How well do first-principles methods describe Co2(SeO3)F2 (Pnma)?

### Volume
| source | value | notes |
|---|---|---|
| r2SCAN+U | 12.17 Å³/atom | calculated |
| measured | 12.16 Å³/atom | 293 K, diffraction |